* Ca2RhIn8 (P4/mmm, No. 123): DFT-LDA density of states within about 0.4 eV of the Fermi level 0.426 states/eV per atom
* Zr2PbC (P63/mmc), (11-20) surface, 8.4 Å film: r²SCAN+SOC density of states within about 0.2 eV of the Fermi level 0.501 states/eV per atom
* Y3PtAuAgIn3 (P3, No. 143): r2SCAN meta-GGA lattice constant a 7.850 Å, lattice constant c 3.776 Å
* HfFePtAl (F-43m, No. 216), Ga dopant on an Al site (Ga_{Al}), substituted fraction x = 1/8: r2SCAN meta-GGA substitution energy 0.57 eV
* NbVO5(100) (P4/nmm, No. 129), 16.9 Å thick: r2SCAN meta-GGA surface energy 0.77 J/m2
* CuTi2Sb3 (P-4m2, No. 115): HSE06 hybrid DFT density of states within about 0.4 eV of the Fermi level 0.455 states/eV per atom
* wurtzite ZnSe (P63mc), Ag substituting for Zn, 1 in 18: r2SCAN meta-GGA lattice constant a 4.006 Å, lattice constant c 6.597 Å, mean distance from the doped site to its 4 nearest neighbours 2.584 Å, change in volume per atom 0.742 %
* Zr5Te4 (I4/m, No. 87), Bi dopant on a Zr site (Bi_{Zr}) (12-fold site), substituted fraction x = 1/15: SOGGA density of states within about 0.4 eV of the Fermi level 0.601 states/eV per atom
* NaGaSe2 (I-42d, No. 122): HSE06 hybrid DFT mean electron effective mass 0.23 m_e
* FrCrSe2 (R-3m), (11-20) surface, 3.9 Å film: GGA-PBEsol largest spin moment on one atom 2.878 μB
* LuNi(010) (Pnma, No. 62), 6.0 Å thick: r2SCAN meta-GGA density of states within about 0.2 eV of the Fermi level 0.539 states/eV per atom
* ordered Ta0.5Nb1.5CoSi2 (C2, No. 5): r2SCAN meta-GGA formation energy -0.68 eV/atom
* Ag4CuS2(0001) (R-3m, No. 166), 14.2 Å thick: r2SCAN meta-GGA mean distance to the nearest neighbour 2.487 Å, distance between the film's outermost nuclei 11.74 Å, shortest distance between two atoms 2.243 Å
* Rb3Ag3SbSe8 (P1, No. 1), middle pair: r2SCAN meta-GGA shortest distance between the two Sb atoms 2.936 Å
* BaAg2Sb2 (Cmme), Sr substituting for Ba, 1 in 6: r2SCAN meta-GGA density of states within about 0.4 eV of the Fermi level 0.297 states/eV per atom
* Ag2CuAl4 (Imm2): GGA-PBEsol density of states within about 0.2 eV of the Fermi level 0.338 states/eV per atom, shear modulus (Hill average) 30.46 GPa, Young's modulus (Hill average) 83.25 GPa, Poisson's ratio (Hill average) 0.366, longitudinal speed of sound in a polycrystal 4.922 km/s, transverse speed of sound in a polycrystal 2.260 km/s
* LuPtAl(100) (Pnma, No. 62), 10.0 Å thick: rMS-RPBEl work function 2.79 eV
* PdAgTl2Cl6 (Fm-3m), neutral Ag vacancy, 40-atom cell, from the pure elements: PET-OMat-S (machine-learned potential) formation energy 0.23 eV
* Ru5Rh (P-6m2), (11-20) surface, 4.0 Å film: SOGGA density of states within about 0.2 eV of the Fermi level 1.627 states/eV per atom
* monoclinic AlNbO4(001), 12.3 Å thick: r2SCAN meta-GGA mean distance to the nearest neighbour 1.859 Å, distance between the film's outermost nuclei 10.78 Å, shortest distance between two atoms 1.788 Å
* rhombohedral ScCuO2: GGA-PBEsol volume 12.5 Å³/atom; vs experiment: volume 12.75 Å³/atom (diffraction)
* ordered Ti2Mo0.5W0.5Cr3 (I4/mmm, No. 139): HSE06 hybrid DFT computed band gap 0.00 eV
* CrTaC2(110) (P4/mmm, No. 123), 8.6 Å thick: HSE06 hybrid DFT (remark: doubtful) net magnetic moment 0.62 μB/atom
* IrCo2Pt(11-20) (R-3m, No. 166), 5.3 Å thick: PBEsol+SOC work function 4.94 eV
* AuNiBi2(10-10) (P-3m1, No. 164), 3.8 Å thick: r²SCAN+rVV10 surface energy 0.59 J/m2
* In2GaTe2Se (I4mm): r2SCAN meta-GGA density of states within about 0.2 eV of the Fermi level 0.440 states/eV per atom
* ordered BeSe0.5Te0.5 (I-42d, No. 122), P dopant on a Te site (P_{Te}), substituted fraction x = 1/16: HSE06 hybrid DFT computed widest gap near the Fermi level 2.874 eV, computed gap between filled and empty levels 0.000 eV
* GaAl3P2As2 (R3m), neutral P-on-Al antisite (next to 3 As and 1 P), 32-atom cell: GGA-PBEsol computed gap between filled and empty levels 0.000 eV
* WCr2 (I4/mmm), (001) surface, 13.2 Å film: GGA-PBEsol work function 3.86 eV
* KLiMgO2 (C2/m): r²SCAN+D4 mean electron effective mass 0.46 m_e
* Ir5Rh4(001) (Immm, No. 71), 5.7 Å thick: HSE06 hybrid DFT work function 5.31 eV
* rock-salt PbPo(001), 16.4 Å thick: HSE06 hybrid DFT ionization energy 4.71 eV